Calculated properties

GLLB-SC gives Ta2O5 (space group Cmmm) a calculated Eg^dir of 5.077 eV. Measurements on Ta2O5 (Amm2) find a band gap of 4.0 eV (powder, diffuse reflectance).